GGA-PBE run on HfZrN2 (Pmma, No. 51), biaxially strained by -1.2% in the (010) plane finished: atomic volume = 11.7 Å³/atom
MACE-MPA-0 (machine-learned potential) run on beta-Sn (I41/amd, No. 141) finished: atomic volume = 28.4 Å³/atom; vs experiment: volume 27.06 Å³/atom (298 K, diffraction)
PET-OMat-S (machine-learned potential) run on LaPd2P2 (I4/mmm, No. 139) finished: atomic volume = 17.8 Å³/atom
PET-OMAD-S (machine-learned potential) run on LuGaAlN3 (Imm2) finished: atomic volume = 10.3 Å³/atom
r²SCAN run on orthorhombic tridymite (SiO2) (C2221, No. 20), biaxially strained by +2% in the (001) plane finished: atomic volume = 15.5 Å³/atom; vs experiment: unstrained SiO2 (C2221): volume 15.08 Å³/atom (diffraction)
GGA-PBE run on BaSrTi2O6 (Fm-3m, No. 225) finished: atomic volume = 12.6 Å³/atom
GFN1-xTB (tight binding) run on NbW3S4Se4 (Pm) finished: atomic volume = 17.6 Å³/atom
GGA-PBEsol run on AlGaSb2 (P4/mmm, No. 123) finished: atomic volume = 23.1 Å³/atom
GGA-PBEsol run on Hf2ZrSi3N8 (P1, No. 1) finished: atomic volume = 11.5 Å³/atom
WC run on tetragonal HfO2 finished: atomic volume = 10.9 Å³/atom; vs experiment: HfO2 (P21/c): volume 11.53 Å³/atom (diffraction)
GGA-PBEsol run on Cd2InVO6 (C2/m, No. 12), -2% axial strain in the [001] direction finished: atomic volume = 11.6 Å³/atom
DFT-LDA run on BaSrHf2O6 (P4/mmm, No. 123), P = 3 GPa finished: atomic volume = 13.4 Å³/atom